Calculated properties

Crystal	Space group	System	Theory	Remark	Result	measured
CsCuSe<sub>3</sub>Zr	Cmcm	neutral Cs vacancy, 36-atom cell, μ<sub>i</sub> = μ<sub>i</sub>(pure element)	HSE	doubtful: it includes the strain energy of another functional's geometry	formation energy 2.82 eV	-
B<sub>2</sub>Fe<sub>2</sub>Gd	I4/mmm	-	PBEsol+SOC	-	computed band gap 0.00 eV	-
Au<sub>3</sub>Pd	P6<sub>3</sub>/mmc	-	r²SCAN+SOC	doubtful: it includes the strain energy of another functional's geometry	formation energy -0.09 eV/atom	Au3Pd (alloy, Fm-3m): formation enthalpy -32 kJ/mol (298 K, direct reaction calorimetry)
(010) Br<sub>3</sub>CsK<sub>2</sub> surface	Immm	film 6.9 angstroms in thickness	r²SCAN+D4	-	electron affinity 0.95 eV	-
Cu<sub>4</sub>GaPd<sub>7</sub>	P-3m1	-	GGA-PBEsol	doubtful: the average over energy may be far from the value at the Fermi level itself, and can even change the other way	density of states within about 0.4 eV of the Fermi level 0.673 states/eV per atom	-
(100) CaGe<sub>2</sub>Rh<sub>2</sub> surface	P4/nmm	film 4.2 angstroms in thickness	PET-OMat-S (machine-learned potential)	-	surface energy 1.08 J/m2	-
Cd<sub>2</sub>SSe<sub>2</sub>Zn	Cmc2<sub>1</sub>	Ga replacing Zn, sublattice concentration 1/6	HSE	-	computed widest gap near the Fermi level 1.781 eV; computed gap between filled and empty levels 0.000 eV	-
(100) SScSe surface	P-1	film 7.4 angstroms in thickness	AM05	doubtful: it includes the strain energy of another functional's geometry	surface energy 0.68 J/m2	-
ordered Sb<sub>2</sub>S<sub>0.5</sub>Te<sub>2.5</sub>	C2/m	2D form, 1 layer thick	HSE06+D3	-	computed band gap 0.88 eV	-
Ge<sub>3</sub>Mg<sub>5</sub>O<sub>12</sub>Zn	P1	-	r²SCAN+D3(BJ)-ATM	doubtful: it includes the strain energy of another functional's geometry	formation energy -2.40 eV/atom	-
Co<sub>2</sub>GaNb<sub>2</sub>Sb	I-42d	-	DFT-LDA	doubtful: it includes the strain energy of another functional's geometry	formation energy -0.46 eV/atom	-
CeSbSc	I4/mmm	-	TASK	-	density of states within about 0.2 eV of the Fermi level 1.885 states/eV per atom; spin polarisation near the Fermi level 91.40 %; largest spin moment on one atom 1.376 μB	-
(100) Mg<sub>2</sub>S<sub>4</sub>SeZn<sub>3</sub> surface	Imm2	film 7.8 angstroms in thickness	HSE	-	computed smallest direct gap 3.525 eV	-
Co<sub>2</sub>IrRh	I-4m2	-	GGA-PBEsol	-	density of states within about 0.4 eV of the Fermi level 1.399 states/eV per atom; spin polarisation near the Fermi level -9.93 %; largest spin moment on one atom 1.107 μB	-
BeO	P42/mnm	-	HSE	-	computed widest gap near the Fermi level 9.178 eV; computed gap between filled and empty levels 9.178 eV	BeO (wurtzite, P63mc): band gap 10.6 eV
Al<sub>2</sub>GaN<sub>3</sub>	C2/m	neutral Ga on the Al site (site 2 of 2), 48-atom simulation cell	AK13	-	computed widest gap near the Fermi level 3.621 eV; computed gap between filled and empty levels 3.621 eV	Al2GaN3 (alloy, P63mc): band gap 4.87 eV (film, optical transmittance and reflectance)
(010) LaRh<sub>2</sub>Zn<sub>5</sub> surface	Immm	film 11.2 angstroms in thickness	GGA-PBEsol	-	computed band gap 0.00 eV	-
TiRh8	-	(110) film, about 11 Å thick ({100} on the underlying cubic axes)	r²SCAN	-	density of states within about 0.2 eV of the Fermi level 1.306 states/eV per atom	-
As<sub>2</sub>In<sub>6</sub>P<sub>3</sub>Sb	P1	neutral In vacancy (site 6 of 6), 36-atom cell, μ<sub>i</sub> = μ<sub>i</sub>(pure element)	r²SCAN+D4	-	formation energy 3.03 eV	-
As<sub>3</sub>GaLa<sub>2</sub>Pd<sub>4</sub>	P-4m2	neutral As on the Pd site (site 2 of 3), 30-atom simulation cell	HSE	-	density of states within about 0.4 eV of the Fermi level 0.342 states/eV per atom	-
Al<sub>4</sub>Ga<sub>3</sub>P<sub>7</sub>	Imm2	In replacing Al (site 1 of 2), sublattice concentration 1/8	GGA-PBEsol	-	substitution energy 0.82 eV	-
AlAuHf	P31m	neutral Hf vacancy, 27-atom simulation cell	HSE12s	-	density of states within about 0.4 eV of the Fermi level 0.330 states/eV per atom	-
BaInP	P4/nmm	-	GGA-PBEsol	-	bulk modulus 35 GPa	-
MnCu2Al Heusler alloy	Fm-3m	(110) surface, 4.1 Å film	MACE-MPA-0 (machine-learned potential)	-	surface energy 1.42 J/m2	-
Cd<sub>2</sub>S<sub>3</sub>Se<sub>2</sub>Zn<sub>3</sub>	Imm2	-	r²SCAN	-	formation energy -0.86 eV/atom	-
(11-20) CMo<sub>2</sub>NTa<sub>2</sub> surface	P-3m1	film 9.3 angstroms in thickness	MVS	-	density of states within about 0.2 eV of the Fermi level 0.553 states/eV per atom	-
(110) CrIr surface	P4/mmm	film 5.6 angstroms in thickness	TASK	doubtful: the cells may be in different spin or electronic states, so their differences needn't come from the stated change	magnetic moment 1.82 μB/atom	-
Ge<sub>2</sub>MoV<sub>2</sub>	P4/mbm	-	HSE	-	volume 14.1 Å³/atom	-
La2CuO4	Cmce	N substituting for O (6-fold site), 1 in 16	r²SCAN	-	density of states within about 0.4 eV of the Fermi level 0.169 states/eV per atom	-
AlCoHfRu	F-43m	Zn replacing Al, sublattice concentration 1/8	GGA-PBEsol	-	density of states within about 0.4 eV of the Fermi level 0.391 states/eV per atom	-
Ca<sub>2</sub>LaMg<sub>3</sub>	P4/mmm	-	r²SCAN	-	volume 31.5 Å³/atom	-
(100) AuPdSn<sub>2</sub>Sr surface	P4/nmm	film 4.7 angstroms in thickness	r²SCAN	-	surface energy 0.75 J/m2	-